DFT results

At the DFT-PBEsol level, Rh3PtAl4 (Pmmm) (under 6 GPa pressure) shows an atomic volume of 13.1 A^3/atom.
According to SevenNet-l3i5 (machine-learned potential), CaZnGa (P63/mmc) (under 0.5 GPa pressure) has an atomic volume of 21.2 A^3/atom.
According to optB86b-vdW, Ga2Sb (P63/mmc) (-1.2% uniaxial strain along [0001]) has an atomic volume of 22.1 A^3/atom.
At the DFT-PBEsol level, MgCd3SeTe3 (P3m1) shows an atomic volume of 32.4 A^3/atom.
At the DFT-HSE06 level, CdZn2Se3 (Cc) shows an atomic volume of 25.0 A^3/atom.
According to DFT-r2SCAN, CsAuCdSe2 (Cmme) ((001) biaxial strain, ε = -1.5%) has an atomic volume of 31.0 A^3/atom.
According to DFT-PBEsol, Be5S4Te (I-4m2) has an atomic volume of 15.6 A^3/atom.
According to PBEsol+D3, BeZnSe2 (Pmc21) has an atomic volume of 19.0 A^3/atom.
At the rev-vdW-DF2 level, tellurium disulfide (R-3m) shows an atomic volume of 24.9 A^3/atom.
According to r2SCAN+SOC, Sc3Pt2In (P4/mmm) has an atomic volume of 19.3 A^3/atom.
In experiments on HfPdSi (Pnma), the volume is 16.05 Å³/atom (diffraction). According to DFT-PBEsol, HfPdSi (P-62m) has an atomic volume of 15.8 A^3/atom.
According to DFT-r2SCAN, Mo2RhCo (Pmmm) (+3.6% axial strain in the [001] direction) has an atomic volume of 13.9 A^3/atom.
According to DFT-PBEsol, YCoNiB2 (I-4m2) has an atomic volume of 11.4 A^3/atom.
At the DFT-PBEsol level, Cs2SeCl4Br2 (I4/mmm) shows an atomic volume of 31.3 A^3/atom.
At the EAM (force field) level, TaFePtPd (I-4m2) ((001) biaxial strain, ε = +2%) (remark: doubtful: it relaxed to a cell whose proportions differ from the given one's by over 8%) shows an atomic volume of 14.7 A^3/atom.
At the HSEsol level, Ta2MoZn (P4/mmm) shows an atomic volume of 16.0 A^3/atom.